Compound	Space group	Case	Functional	Remark	Result	experiment
monoclinic ReWS4 (rhenium tungsten sulfide)	Pm	-	PBE+D3(BJ)	-	volume 17.2 Å³/atom	-
IrSi	Pm-3m	-	SevenNet-0 (machine-learned potential)	-	energy of formation -0.40 eV/atom	IrSi (Pnma): formation enthalpy = -134 kJ/mol (298 K)
PbBi2SnO6	R3	-	MACE-MPA-0 (machine-learned potential)	-	elastic constant C11 103.9 GPa; elastic constant C12 113.2 GPa; elastic constant C13 59.30 GPa; elastic constant C33 78.94 GPa; elastic constant C44 18.59 GPa	-
tetragonal Sr3RuCoO7 (strontium ruthenium cobalt oxide)	I4mm	-	r2SCAN meta-GGA	-	largest spin moment on one atom 2.750 μB	-
monoclinic hafnium tetrachloride	P2/c	uniaxial [001] strain of +0.5%	DFT-LDA	-	computed band gap 3.71 eV	-
rhombohedral SnSb2S2Te2	R3m	-	r2SCAN meta-GGA	doubtful: it includes the strain energy of another functional's geometry	energy of formation -0.20 eV/atom	-
orthorhombic TiVSi4 (titanium vanadium silicide)	F222	-	DFT (PBEsol)	-	volume 13.1 Å³/atom	-
tetragonal SrPd2AsBi	I4mm	-	LAK	doubtful: it includes the strain energy of another functional's geometry	energy of formation -0.56 eV/atom	-
MnFe6Co	P4/mmm	-	PET-OMat-S (machine-learned potential)	-	energy of formation 0.02 eV/atom	-
Li2CdZnF6	R3	-1.5% biaxial strain in the (11-20) plane	DFT (PBEsol)	-	computed band gap 3.84 eV	-
monoclinic Cd5PbS3Se3	Cm	-	r2SCAN meta-GGA	-	lattice constant a 15.57 Å; lattice constant b 4.310 Å; lattice constant c 10.39 Å; density 5.360 g/cm³; mean distance to the nearest neighbour 2.593 Å; β of the conventional cell 101.6 °	-
tetragonal yttrium(III) oxide	P-4m2	-	r2SCAN meta-GGA	-	elastic constant C33 216.7 GPa; elastic constant C44 26.75 GPa; Poisson's ratio (Hill average) 0.321; longitudinal speed of sound in a polycrystal 6.154 km/s; transverse speed of sound in a polycrystal 3.162 km/s; elastic Debye temperature 421.6 K	Y2O3 (Ia-3): Poisson's ratio = 0.3 (polycrystal, 99.99% dense, ultrasonic pulse-echo), transverse speed of sound = 3.67 km/s (polycrystal, 99.99% dense, ultrasonic pulse-echo); Y2O3 (cubic, Ia-3): longitudinal speed of sound = 6.66 km/s (polycrystal, 298 K, resonance), Debye temperature = 465 K (single crystal)
monoclinic ZrTi5N6 (zirconium titanium nitride)	C2/m	-	DFT (PBE)	-	density of states within about 0.4 eV of the Fermi level 0.412 states/eV per atom	-
WVS4	P-6m2	+1% biaxial strain in the (0001) plane	PBE+D3(BJ)	-	volume 17.3 Å³/atom	-
trigonal Zn3S2Se	P3m1	3 GPa	rSCAN	-	computed band gap 2.31 eV	-
orthorhombic intermetallic TaCoCu	Imma	-	optB88-vdW	-	density of states within about 0.2 eV of the Fermi level 1.232 states/eV per atom	-
trigonal Cd3HgS2Se2	P3m1	(0001) biaxial strain, ε = +3%	r2SCAN meta-GGA	-	computed smallest direct gap 0.574 eV	-
cubic intermetallic MnPb	P2_13	-	DFT (PBE)	not the ground state	net moment 1.79 μB/atom	-
trigonal PbSi7C8	P3m1	-	MACE-MPA-0 (machine-learned potential)	-	shear modulus (Hill average) 131.3 GPa; Young's modulus (Hill average) 326.7 GPa; elastic constant C11 393.4 GPa; elastic constant C12 120.1 GPa; elastic constant C13 101.7 GPa; elastic constant C33 485.3 GPa	-
BN	Fmm2	+1.5% biaxial strain in the (010) plane, other dimensions held	GW (G0W0 from PBE)	-	computed smallest direct gap 6.061 eV	BN (hexagonal (h-BN), P63/mmc): smallest direct gap = 6.4 eV (film, 300 K, photocurrent spectroscopy)
Sr2HfTiO6	P4/mmm	at 9 GPa	DFT (PBEsol)	-	lattice constant a 5.556 Å; lattice constant c 3.958 Å; density 6.764 g/cm³; mean distance to the nearest neighbour 2.105 Å; shortest distance from O to its first shell of neighbours 1.911 Å; longest distance from O to its first shell of neighbours 2.018 Å	-
tetragonal Ba2SrPBi	P4/mmm	-	r2SCAN meta-GGA	doubtful: it includes the strain energy of another functional's geometry	energy of formation -1.14 eV/atom	-
Ge2VSbTe5	P3m1	-0.8% biaxial strain in the (0001) plane	r2SCAN meta-GGA	-	net moment 0.24 μB/atom	-
trigonal SnTiO4 (tin titanium oxide)	P-3m1	-	HSE03	-	computed band gap 3.86 eV	-
rhombohedral LaSbIn2O6	R32	-	HSE06 hybrid DFT	-	computed band gap 2.17 eV	-
perovskite SrTaNO2	I4/mcm	+1.2% biaxial strain in the (001) plane	DFT (PBEsol)	-	strain normal to the (001) plane -0.540 %	-
monoclinic intermetallic MnFePt2Ni4	C2/m	uniaxial [001] strain of +0.75%	DFT (PBE)	-	density of states within about 0.2 eV of the Fermi level 0.704 states/eV per atom; spin polarisation near the Fermi level -41.91 %; largest spin moment on one atom 3.414 μB; energy relative to the unstrained cell 0.476 meV/atom; uniaxial stress, positive in tension 1.929 GPa	-
rhombohedral intermetallic NiFe	R-3m	uniaxial [11-20] strain of +1%	MACE-MPA-0 (machine-learned potential)	-	volume 11.5 Å³/atom	unstrained NiFe (P4/mmm): volume = 11.49 Å³/atom (diffraction)
rhombohedral ZnBi2TiO6 (zinc bismuth titanium oxide)	R3	-	DFT (PBE)	-	volume 13.5 Å³/atom	-
monoclinic CoPtSi2 (cobalt platinum silicide)	Pm	3 GPa	DFT (PBEsol)	-	lattice constant a 5.228 Å; lattice constant b 3.378 Å; lattice constant c 11.70 Å; density 9.967 g/cm³; mean distance to the nearest neighbour 2.295 Å; shortest distance from Pt to its first shell of neighbours 2.383 Å	-
orthorhombic Si2GeO6	C222	-	DFT (PBEsol)	-	volume 14.9 Å³/atom	-
MgZnAs2O7	C2	C2 order with 33% unlike pairs	PBE+D4	-	mean electron mass 0.34 m_e	-